NbMoSi (Fmmm, #69) / HSE06 / volume: 15.1 Å³/atom
HgMgSe2 (Pmc21), +3.6% biaxial strain in the (001) plane / LDA / volume: 28.2 Å³/atom
Ga₄AlP₅ (I4̄, #82) / GGA-PBEsol / volume: 20.2 Å³/atom
RhPdZnGa (Cmm2, #35) / r²SCAN+SOC / volume: 13.8 Å³/atom
Ba5P4 (Cmce) / CHGNet 0.3.0+D3(BJ) (machine-learned potential) / volume: 31.7 Å³/atom; vs measured: Ba5P4 (Pnma): volume 32.10 Å³/atom (diffraction)
LiLa₂AuO₂Se₂ (P4̄m2, #115), +2.4% (001) biaxial strain / LDA / volume: 18.4 Å³/atom
In₂Br₅Cl (P1, #1) / HSE06+D3 / volume: 31.9 Å³/atom
CaCo₂SiPb (I4mm, #107) / r²SCAN+rVV10 / volume: 17.6 Å³/atom
Al₃PAs₂ (Imm2, #44) / LDA / volume: 21.6 Å³/atom
SrNiP (P-6m2) / r²SCAN / volume: 19.8 Å³/atom
Al₂PAs (P4̄m2, #115), at a pressure of 2 GPa / MS1 / volume: 21.4 Å³/atom
CuBi₂MnO₆ (C2/m, #12) / HSE06 (remark: not the ground state) / volume: 12.2 Å³/atom